DFT results

Sb2GaPAs2 (Imm2)
functional: PET-OMat-S (machine-learned potential)
remark: without LO-TO splitting
highest zone-center phonon: 298 cm-1

A-lanthanum(III) oxide, +1.5% uniaxial strain parallel to [1-100]
functional: PBEsol
remark: without LO-TO splitting
highest zone-center phonon: 439 cm-1
expt.: unstrained La2O3 (P-3m1): highest zone-centre phonon 408 cm⁻¹ (single crystal, Raman spectroscopy)

hafnium germanate (Cmmm), (001) in-plane biaxial strain of +2%
functional: LDA
remark: without LO-TO splitting
highest zone-center phonon: 782 cm-1

Ba2ZnSeO6 (Fm-3m)
functional: MACE-MPA-0 (machine-learned potential)
remark: without LO-TO splitting
highest zone-center phonon: 559 cm-1

FeCo2Ni (P4/mmm)
functional: EAM (force field)
remark: without LO-TO splitting
highest zone-center phonon: 310 cm-1

Lu2GaAlO6 (R3)
functional: SevenNet-0+D3(BJ) (machine-learned potential)
remark: without LO-TO splitting
highest zone-center phonon: 659 cm-1

HgZn3S4 (Pm), +2% biaxial strain in the (010) plane
functional: r2SCAN
remark: without LO-TO splitting
highest zone-center phonon: 329 cm-1

ordered W0.5Mo0.5S2 (P-6m2), (0001) in-plane biaxial strain of +2.25%, no out-of-plane cell relaxation
functional: PBE+D3(BJ)
remark: without LO-TO splitting
highest zone-center phonon: 455 cm-1